monoclinic RhSi$_2$ (space group C2/m); DFT-r2SCAN; average DOS within approximately ±0.4 eV of the Fermi level 0.245 states/eV per atom
cubic Ag$_7$Cu (space group Fm$\bar{3}$m), Au$_{Cu}$, substitution level 1/4; SCAN+rVV10; average DOS within approximately ±0.4 eV of the Fermi level 0.257 states/eV per atom
orthorhombic Sc$_6$Zn$_2$Cd$_3$Si (space group Amm2); N12; average DOS within approximately ±0.4 eV of the Fermi level 0.807 states/eV per atom
NiAs-type ScTe (space group P63/mmc), W substituting for Sc, 12.5% W; rev-vdW-DF2; average DOS within approximately ±0.4 eV of the Fermi level 0.726 states/eV per atom
monoclinic PtSTe (space group Pm), Cl$_{S}$ (site 3 of 4), substitution level 1/16; HSEsol; average DOS within approximately ±0.4 eV of the Fermi level 0.240 states/eV per atom
trigonal ordered Zr$_{0.75}$Ti$_{0.25}$Se$_{0.25}$Te$_{1.75}$ (space group P3m1), Bi$_{Te}$ (site 6 of 7), substitution level 1/21; HSE12s; average DOS within approximately ±0.4 eV of the Fermi level 0.269 states/eV per atom
monoclinic Ta$_5$Ru$_6$Pt (space group C2/m), V$_{Ta}^{0}$ (site 2 of 3), 24-atom simulation cell; LAK; average DOS within approximately ±0.4 eV of the Fermi level 0.545 states/eV per atom
trigonal Hf$_6$NiTe$_2$ (space group P31m), Se$_{Te}$, substitution level 1/6; DFT-r2SCAN; average DOS within approximately ±0.4 eV of the Fermi level 0.570 states/eV per atom
trigonal NiAu$_2$Sb$_6$ (space group P$\bar{3}$1m), V$_{Au}^{0}$, 27-atom simulation cell; DFT-r2SCAN; average DOS within approximately ±0.4 eV of the Fermi level 0.431 states/eV per atom
tetragonal RuPt$_4$ (space group I4/m), H$_{i}^{0}$, 30-atom simulation cell; TM; average DOS within approximately ±0.4 eV of the Fermi level 1.298 states/eV per atom
rhombohedral Zr$_3$Pd$_4$ (space group R$\bar{3}$), Ni$_{Pd}$ (site 2 of 3), substitution level 1/16; r2SCAN+rVV10; average DOS within approximately ±0.4 eV of the Fermi level 0.713 states/eV per atom
triclinic ordered Zr$_{0.75}$Ti$_{0.25}$N (space group P$\bar{1}$), Zr$_{Ti}^{0}$, 32-atom simulation cell; DFT-HSE06; average DOS within approximately ±0.4 eV of the Fermi level 0.311 states/eV per atom
tetragonal RbMnAs (space group P4/nmm); DFT (LDA) (remark: doubtful: this method may have relaxed the cell to another structure than the given one); average DOS within approximately ±0.4 eV of the Fermi level 0.403 states/eV per atom; largest on-site spin moment 3.664 μB; vs observed: ordered moment 4.05 μB (powder, for Mn, 10.6 K, neutron diffraction)
trigonal PdF$_3$ (space group P321), Cu$_{Pd}$ (site 1 of 2), substitution level 1/9; DFT-PBEsol; average DOS within approximately ±0.4 eV of the Fermi level 0.363 states/eV per atom; near-E$_F$ spin polarization -12.28 %
trigonal Zr$_{18}$Mo$_6$PdRh$_{11}$ (space group P$\bar{3}$1m); r2SCAN+rVV10; average DOS within approximately ±0.4 eV of the Fermi level 0.547 states/eV per atom
tetragonal CoNi$_3$Cu$_2$Al$_6$ (space group P4mm); PBEsol+SOC; average DOS within approximately ±0.4 eV of the Fermi level 0.349 states/eV per atom; largest on-site spin moment 0.364 μB; maximum absolute site-resolved orbital moment m$_{orb}$ 0.015 μB
tetragonal Ti$_{12}$PtIn$_3$ (space group P4/mmm); DFT-HSE06; average DOS within approximately ±0.4 eV of the Fermi level 0.914 states/eV per atom
Pd5Au3 (space group Cmmm); DFT-PBEsol; average DOS within approximately ±0.4 eV of the Fermi level 1.179 states/eV per atom; shear modulus (VRH average) 49.25 GPa; VRH Young's modulus 136.2 GPa; Γ-point frequency of the computational cell's topmost phonon branch 202.6 1/cm; polycrystalline Poisson's ratio ν (Hill average) 0.383; longitudinal acoustic velocity (polycrystalline average) 4.143 km s⁻¹
orthorhombic Zr$_2$MgTi$_5$Ru$_4$ (space group Imma), well-separated dopants; r2SCAN+SOC; average DOS within approximately ±0.4 eV of the Fermi level 0.694 states/eV per atom
orthorhombic SrCuO$_2$, Mo$_{Cu}$, substitution level 1/8; BLYP; average DOS within approximately ±0.4 eV of the Fermi level 0.224 states/eV per atom; largest on-site spin moment 0.001 μB
tetragonal BaCa$_2$LaNi (space group P4/mmm), V$_{Ni}^{0}$, 30-atom simulation cell; r2SCAN+rVV10; average DOS within approximately ±0.4 eV of the Fermi level 0.933 states/eV per atom
Y2CoZn (space group Fm-3m), neutral Co-on-Zn antisite, 32-atom cell; EV93; average DOS within approximately ±0.4 eV of the Fermi level 0.678 states/eV per atom; near-E$_F$ spin polarization 1.59 %; net spin magnetic moment per cell 4.463 μB; largest on-site spin moment 1.239 μB
monoclinic Sc$_5$CO$_5$ (space group C2/m); TM; average DOS within approximately ±0.4 eV of the Fermi level 0.182 states/eV per atom
TiRh2Si (space group I4/mmm), neutral Ti-on-Rh antisite, 32-atom cell; DFT-PBEsol; average DOS within approximately ±0.4 eV of the Fermi level 0.499 states/eV per atom